DFT results

H4 Mg1 Rb2 [I4/mmm], on the lattice of Cs2MgH4 by HSE → calculated minimum direct band gap 4.314 eV, G<sub>H</sub> 8.49 GPa, modulus of elasticity (Hill average) 17.29 GPa, second-order elastic constant C<sub>11</sub> 29.08 GPa, second-order elastic constant C<sub>12</sub> 5.64 GPa, second-order elastic constant C<sub>13</sub> 2.24 GPa
rhombohedral S [R-3], +1.5% biaxial strain in the (0001) plane by DSH → calculated minimum direct band gap 4.410 eV
F2 Xe1 [I4/mmm], +1.5% uniaxial strain along [001], other dimensions held by mBEEF → calculated minimum direct band gap 3.755 eV
Nb1 O8 V1 Y2 [I-4m2] by MS-B86bl → calculated minimum direct band gap 3.788 eV
Be2HgSSe2 [Cmc21] by TASK → calculated minimum direct band gap 2.999 eV
Ga1 O3 Si1 [P-31m], +0.75% shear strain between [1-100] and [0001] by GW (G0W0@HSE06) → calculated minimum direct band gap 7.040 eV
C<sub>18</sub>H<sub>12</sub>F<sub>4</sub> [P-1], -1% uniaxial strain along [010] by rVV10 → calculated minimum direct band gap 1.434 eV
Cd1 Se3 Te2 Zn4 [Cm], +1.6% biaxial strain in the (001) plane by B3PW91 → calculated minimum direct band gap 1.888 eV
In2AlP2As [P3m1], +0.8% biaxial strain in the (0001) plane by HSE → calculated minimum direct band gap 1.378 eV, harmonic average of the effective mass of holes over crystal directions 0.224 m₀, E<sub>strain</sub> 1.393 meV atom⁻¹, mean in-plane stress (negative in compression) 1.151 GPa
Sc3GaO6 [R3] by WC → calculated minimum direct band gap 4.306 eV
Ga4 Se3 Te1 [Cm], +0.8% uniaxial strain along [010] by PBEsol0 → calculated minimum direct band gap 2.028 eV
In2PbCl2Br2 [C2/m], -1.2% biaxial strain in the (001) plane by rVV10 → calculated minimum direct band gap 1.798 eV
LiBi4Nb3O14 [C2/c], +3% shear strain between [001] and [010] by LAK → calculated minimum direct band gap 3.536 eV [experimental value: unstrained LiBi4Nb3O14 (C2/c): band gap 3.0 eV (UV-visible spectra)]
CuInCl4 [C2/m] by PBE0 → calculated minimum direct band gap 2.354 eV
C<sub>14</sub>H<sub>16</sub>Ag<sub>2</sub>N<sub>6</sub>O<sub>8</sub> [P-1], at 4 GPa by GW (G0W0@r2SCAN) → calculated minimum direct band gap 4.764 eV
S5 Se1 Te1 Zn7 [R3m] by HSE → calculated minimum direct band gap 1.210 eV
As3 Ga4 In1 P2 [Imm2] by GGA-PBEsol → calculated minimum direct band gap 0.527 eV
Mo1 O8 W1 Zr1 [Cm], +0.75% uniaxial strain along [010] by GW (G0W0@HSE06) → calculated minimum direct band gap 5.061 eV
Ge2 O8 Si1 Sn1 [Cmmm], +1.6% uniaxial strain along [010] by mBJ → calculated minimum direct band gap 3.545 eV
C6H12O6Re2S2 [P-1] by DD-PBE0 → calculated minimum direct band gap 4.540 eV
Au1 H6 Li1 Rb2 [I4/mmm], -1% uniaxial strain along [100] by RS-DDH → calculated minimum direct band gap 4.681 eV
Al2 O6 Sr1 Ti1 [R32] by HSE → calculated minimum direct band gap 3.169 eV
Pt2 Se5 Te1 Ti1 [Cm], on the lattice of ZrPt2Se5Te by HSE → calculated minimum direct band gap 0.782 eV
Ge6 Se8 Sn1 [R-3], +2.4% shear strain between [1-100] and [0001] by BEEF-vdW → calculated minimum direct band gap 0.533 eV
As3 Na1 Zn4 [P4/mmm] by r²SCAN → calculated minimum direct band gap 0.453 eV
Hf1 Pb1 Se3 [Amm2] by HSE → calculated minimum direct band gap 1.645 eV, median photon energy hν for optical transitions 4.010 eV
rock-salt NaCl [Fm-3m] by GW (G0W0@PBE) → calculated minimum direct band gap 8.038 eV [experimental value: band gap 8.97 eV]
Ac1 Cs1 Se2 [P6<sub>3</sub>/mmc] by HSE → calculated minimum direct band gap 3.499 eV, G<sub>H</sub> 16.63 GPa, modulus of elasticity (Hill average) 42.16 GPa, second-order elastic constant C<sub>11</sub> 56.83 GPa, second-order elastic constant C<sub>12</sub> 20.46 GPa, second-order elastic constant C<sub>13</sub> 17.26 GPa
In2 O1 S5 Si2 [Cm] by DD-r2SCANH → calculated minimum direct band gap 2.525 eV
cubic Hf<sub>3</sub>N<sub>4</sub> [I-43d] by GW (G0W0@PBEsol) → calculated minimum direct band gap 1.698 eV [experimental value: band gap 2.05 eV (soft X-ray absorption and emission spectroscopy)]
Ir8 S7 Te5 [P1] by PBE0-1/3 → calculated minimum direct band gap 1.697 eV, median photon energy hν for optical transitions 4.609 eV
Pt1 S6 Se2 Zr3 [R-3m], -1.6% uniaxial strain along [0001] by r2SCAN50 → calculated minimum direct band gap 3.358 eV